| compound | space group | theory | result | expt. |
|---|---|---|---|---|
| 9R-BaRuO3 | R-3m, No. 166 | vdW-DF-cx | a-axis length 5.701 Å; cell length c 21.555 Å | a = 5.748, c = 21.578 Å (9-layer polytype, synchrotron X-ray powder diffraction) |
| B2 ScAu | - | PET-OMATPES (a learned potential that was trained on r²SCAN), at its own relaxed structure and not DFT's | formation enthalpy -0.9 eV per atom | formation enthalpy = -152 kJ/mol |
| zinc-blende ZnTe | - | vdW-DF3-opt2 | aggregate shear modulus 22.5 GPa; Young's modulus of a randomly oriented polycrystal 58.1 GPa; Poisson's ratio (polycrystalline average) 0.292; elastic stiffness c11 65.8 GPa; elastic stiffness c12 37.0 GPa; elastic stiffness c13 37.0 GPa | shear modulus = 23.4 GPa, Young's modulus = 64 GPa (zincblende, isotropic polycrystal average), Poisson's ratio = 0.3, C11 = 71.5 GPa (cubic, single crystal, 298 K), C12 = 40.7 GPa (cubic) |
| rock-salt MgO | - | optB86b-vdW | longitudinal acoustic velocity (v_L) 9.57 km s⁻¹; transverse elastic wave velocity 5.97 km s⁻¹; Debye temperature θ_D 924 K | longitudinal speed of sound = 9.7 km/s (periclase, 298 K, isotropic aggregate (VRH)), transverse speed of sound = 6.01 km/s (periclase), Debye temperature = 942 K (periclase) |